Calculated properties

In8Te4Se3S, 2D sheet, ε_biax = +3% in plane by DFT-PBEsol (remark: doubtful) -> CBM depth below vacuum 4.47 eV
wurtzite InN [P63mc], +3% biaxial strain in the (0001) plane by MACE-MPA-0 (machine-learned potential) (remark: without LO-TO splitting) -> highest Γ-point phonon frequency 522 cm-1; vs experimental value: InN (F-43m): highest zone-centre phonon = 457 cm⁻¹ (film, Raman scattering)
ScAlN2 [P3m1, #156] by DFT-PBE -> a-axis length 3.338 Å, length of lattice vector c 5.200 Å, calculated density 3.308 g/cm^3, nearest-neighbor distance averaged over all atoms 1.953 Å
MgSnZn2O4 [P-42m], at 4 GPa by MACE-MPA-0+D3(BJ) (machine-learned potential) (remark: without LO-TO splitting) -> highest Γ-point phonon frequency 482 cm-1